Simulation summary

PET-OMAD-S (machine-learned potential) run on AlIn5N6 (P-4m2, #115), +1.5% (001) biaxial strain finished: volume per atom = 15 Å³/atom
HSE06 run on TiO2-II (Pbcn) finished: theoretical VBM–CBM gap = 4.1 eV [experiment: TiO2 (Pbcn): band gap 3.18 eV (powder, nanostructure, valence-loss EELS and UV-VIS diffuse reflectance)]
PBE run on PbCaNb2O6 (P4/mmm) finished: volume per atom = 13 Å³/atom
rSCAN run on ZrHf3O8 (P-42m, #111), under uniaxial strain of -2% in the [001] direction finished: theoretical VBM–CBM gap = 4.7 eV
PBEsol run on TaVS5 (I4mm), at 1 GPa finished: density of states within about 0.2 eV of the Fermi energy = 0.558 states/eV per atom
PBE run on YGd (R-3m, #166), same cell size and shape as LaY finished: density of states within about 0.2 eV of the Fermi energy = 2.071 states/eV per atom, average Fermi velocity = 2.288 10⁵ m/s, spin polarization around the Fermi energy = -19.85 %, maximum atom-resolved spin moment = 6.896 Bohr magnetons
r2SCAN run on NaCrSe2 (R-3m), +1% biaxial strain in the (0001) plane finished: volume per atom = 21 Å³/atom [experiment: unstrained NaCrSe2 (R-3m): volume 20.34 Å³/atom (4 K, diffraction)]
MACE-MPA-0 (machine-learned potential) run on Sc2InN3 (P4/mmm), +4.5% uniaxial strain along [001] finished: E_strain = 16.29 meV/atom, σ (uniaxial, tension positive) = 8.653 GPa
LDA run on ZnHgSeTe (R3m, #160), -1% (10-10) biaxial strain (remark: without LO-TO splitting) finished: highest-frequency Γ mode without LO–TO splitting = 187 cm^-1
PET-MAD-S 1.6 (machine-learned potential) run on TiSnBa2O6 (Amm2, #38), +1% (001) biaxial strain, out-of-plane dimension fixed finished: E_strain = 2.956 meV/atom, mean in-plane stress σ_∥ (positive = tensile) = 3.392 GPa
PBE run on Ba2GaTaO6 (P4/mmm), +2.4% biaxial strain in the (100) plane finished: wavenumber of the lowest-lying optical phonon at the Brillouin zone centre (negative if imaginary) = -147.8 cm^-1
PBE+D3(BJ) run on MoW3Se3Te5 (Pm, #6) finished: formation energy per atom = -0.3 eV atom⁻¹
MACE-MPA-0 (machine-learned potential) run on NiReP (F-43m, #216) (remark: without LO-TO splitting) finished: highest-frequency Γ mode without LO–TO splitting = 213 cm^-1
PBE+U run on LiNiGe2O6 (C222) finished: formation energy per atom = -1.8 eV atom⁻¹
HSE06@PBE run on AlGaBN3 (P3m1, #156), under 8 GPa finished: theoretical VBM–CBM gap = 4.1 eV
PBE run on Zn3Co20C6 (Fm-3m, #225) finished: net magnetization = 0.6 μB per atom